Simulation summary

formula	space group	system	method	result	measured
KAuH₂S₂	Pm, monoclinic	-	HSE06@PBE	calculated minimum vertical band gap 2.335 eV	-
rhombohedral barium bismuth oxide	R3̄, rhombohedral	[0001] axis strained by -3%, remaining dimensions unchanged	r2SCAN	calculated minimum vertical band gap 1.323 eV	-
Be6CdHgTe8	F-43m	-	LDA	calculated minimum vertical band gap 1.173 eV	-
tetragonal strontium titanium oxide	-	-	PBEsol0	calculated minimum vertical band gap 4.064 eV	band gap = 3.26 eV (perovskite, single crystal, 3 K, optical absorption)
YSCl	Pmmn, orthorhombic	-	MN15	calculated minimum vertical band gap 5.430 eV	-
Al₂Si₄S₁₁	P1̄, triclinic	-	HSE06+D3	calculated minimum vertical band gap 3.090 eV; harmonic average of the effective mass of holes over crystal directions 1.687 mₑ	-
W₂Mo₂SSe₇	P3m1, trigonal	-	GLLB-SC	calculated minimum vertical band gap 0.876 eV	-
CO2	Pbcn	at 8 GPa	optB88-vdW	calculated minimum vertical band gap 6.937 eV	-
wolframite indium orthoniobate	-	-	DD-RSH-CAM	calculated minimum vertical band gap 6.048 eV	-
Ca₂Sr₂SiGe	P4̄m2, tetragonal	pressure: 1.5 GPa	PBEsol	calculated minimum vertical band gap 0.260 eV	-
Li₄LuSc₃Te₈	C2/m, monoclinic	-	MS1	calculated minimum vertical band gap 0.891 eV	-
In₃Al₂Ga₂Sb₂As₅	Cm, monoclinic	-	HSE06	calculated minimum vertical band gap 0.677 eV	-